First-principles data

When tetragonal ZrH$_{2}$ is calculated with PET-OMAD-S (machine-learned potential) (remark: without LO-TO splitting), the top zone-centre optical mode is 1250 1/cm.

When A15 V$_{3}$Ir (Pm-3n, no. 223) is calculated with r2SCAN (remark: without LO-TO splitting), the top zone-centre optical mode is 344 1/cm.

We ran PET-MAD-S 1.6+D3(BJ) (machine-learned potential) on tetragonal B$_{2}$NP (P-4m2, no. 115) (remark: without LO-TO splitting) and found that its top zone-centre optical mode is 1006 1/cm.

We ran PBE+D4 on CdCl2 (R-3m) (+0.8% uniaxial strain along [11-20]) (remark: without LO-TO splitting) and found that its top zone-centre optical mode is 220 1/cm.

We ran PBE+D3(BJ) on CdCl2-type CdBr$_{2}$ (pressure: 2 GPa) (remark: without LO-TO splitting) and found that its top zone-centre optical mode is 166 1/cm.

When B2 CoAl (Pm-3m, no. 221) is calculated with optB86b-vdW (remark: without LO-TO splitting), the top zone-centre optical mode is 333 1/cm.

We ran LDA on B2 CaTl (remark: without LO-TO splitting) and found that its top zone-centre optical mode is 140 1/cm.

We ran PBEsol on wurtzite MgTe (P63mc) (remark: without LO-TO splitting) and found that its top zone-centre optical mode is 262 1/cm.

When AlAs is calculated with PBEsol (remark: without LO-TO splitting), the top zone-centre optical mode is 353 1/cm. In the lab, AlAs (F-43m) shows a highest zone-centre phonon of 363 cm⁻¹ (zinc blende, Raman).

We ran PBEsol on dolomite CaMgC$_{2}$O$_{6}$ (R-3, no. 148) (pressure: 8 GPa) (remark: without LO-TO splitting) and found that its top zone-centre optical mode is 1483 1/cm. Experimentally, CaMgC2O6 (R-3) at ambient pressure has a highest zone-centre phonon of 1441 cm⁻¹ (295 K, Raman).

We ran PBE on rock salt NaH (remark: without LO-TO splitting) and found that its top zone-centre optical mode is 494 1/cm. As measured, it has a highest zone-centre phonon of 500.3 cm⁻¹ (powder, zone-centre TO phonon).

When tetragonal Ti$_{2}$CuAl (P4/mmm, no. 123) is calculated with EAM (force field) (remark: without LO-TO splitting), the top zone-centre optical mode is 286 1/cm.